First-principles data

According to SevenNet-0 (machine-learned potential), the Mg-In-Ga compound Mg₉InGa₂ in P4/mmm has an E_f of -0.08 eV per atom.
At the r2SCAN level, the V-W compound VW₂ in I4/mmm shows a lowest zone-centre optic mode frequency (negative when imaginary) of 164.1 cm⁻¹.
At the WC level, the cesium sodium copper oxide CsNa₂CuO₂ in I4/mmm shows a volume per atom of 17.5 Å³ per atom.
At the PBEsol level, GaB3Sb3As in Pmm2 shows a polycrystalline transverse sound velocity of 3.440 km s⁻¹ and a Debye temperature derived from elastic moduli of 423.9 K.
According to HSE06, the calcium silver germanide CaAg₂Ge₂ in Fmmm has a calculated band-gap energy of 0.00 eV.
Experiment gives MgSb2O6 (P42/mnm) a band gap of 4.05 eV (powder, UV-vis diffuse reflectance). At the HISS+SOC level, MgSb2O6 in C2/m shows a calculated band-gap energy of 4.57 eV.
At the PET-MAD-S 1.6 (machine-learned potential) level, Ca₄S₃Se in P4/mmm (1 GPa) shows a volume per atom of 23.6 Å³ per atom.
According to r2SCAN, the indium gallium telluride InGaTe₅ in I4̄ has a m_e* of 0.23 m0.
According to r2SCAN, the indium aluminum phosphide InAl₃P₄ in Amm2 (1.5 GPa) has an a of 3.921 Å, a lattice constant b of 7.846 Å, a lattice constant c of 11.09 Å, a ρ of 3.113 g cm⁻³, an average nearest-neighbor distance of 2.373 Å and a shortest bond length from In to its first coordination sphere of 2.484 Å.
According to HSE06, Sr6Mg3Zn2Cu in Cmmm has a B_0 of 22 GPa.
According to PET-OMAD-S (machine-learned potential), the hafnium molybdenum boride HfMoB₂ in Amm2 has a volume per atom of 11.3 Å³ per atom.
According to PET-OMat-S (machine-learned potential), the Nb-Au compound NbAu₅ in P2/m has a volume per atom of 18.0 Å³ per atom.